Within GW (G0W0@HSE06), ordered Ge0.25Si0.75 [Cmcm] (-2.25% biaxial strain in the (001) plane) is found to have a theoretical direct band gap of 0.825 eV.
Within r2SCAN, Cs2KNaOI2 [Immm] (+1.2% biaxial strain in the (001) plane) is found to have a lowest zone-center optical phonon frequency (negative if imaginary) of 23.96 cm^-1, a direction-averaged optical dielectric constant of 2.947 and a directionally averaged long-wavelength refractive index of 1.717.
Hg6SeSTe4 [C2] was studied in PET-OMAD-S (machine-learned potential), where its average volume per atom equals 28.2 Å³ per atom.
Within PBEsol, Zn3Pd2Nb [P4mm] (remark: without LO-TO splitting) is found to have a maximum zone-center phonon frequency (no LO-TO splitting) of 226 cm^-1.
Within PBEsol, SnS2 [Pnnm] (on the lattice of PbS2) is found to have a theoretical direct band gap of 0.413 eV. Experimentally, unstrained SnS2 (CdI2 type (C6), P-3m1) has a smallest direct gap of 2.88 eV (direct transition, optical absorption).
Within MACE-MPA-0 (machine-learned potential), CdAgKS2 [P2/c] is found to have an average volume per atom of 28.2 Å³ per atom.
HgCuAgGeSe4 [I-4] (+1% biaxial strain in the (100) plane) was studied in r2SCAN, where its elastic strain energy equals 0.788 meV per atom and its mean biaxial stress (tension positive) equals 0.518 GPa.
beta′-MoO3 [P21/c] (-2% biaxial strain in the (001) plane) was studied in DD-r2SCANH, where its theoretical direct band gap equals 3.084 eV. Measurements on MoO3 (orthorhombic alpha-MoO3, Pnma) find a smallest direct gap of 3.2 eV (nanostructure, diffuse reflectance spectroscopy).
Within r2SCAN, ordered YIn0.5Al0.5S3 [R3] is found to have a hole effective mass mh* harmonically averaged over directions of 0.538 m₀.
Within PET-OMat-S (machine-learned potential), MgCa2Pt2 [Immm] is found to have an average volume per atom of 22.4 Å³ per atom.
Within r2SCAN, MgCd3S2Se2 [R3m] (-2% biaxial strain in the (0001) plane) is found to have an average volume per atom of 20.5 Å³ per atom.
alpha-Li2O (+0.8% biaxial strain in the (110) plane) was studied in r2SCAN+D3(BJ)-ATM, where its lowest zone-center optical phonon frequency (negative if imaginary) equals 454.0 cm^-1, its direction-averaged optical dielectric constant equals 2.735 and its directionally averaged long-wavelength refractive index equals 1.654. In experiments on unstrained Li2O (Fm-3m), the electronic permittivity is 2.68 (infrared reflectivity) and the refractive index is 1.644 (at 589 nm, handbook value).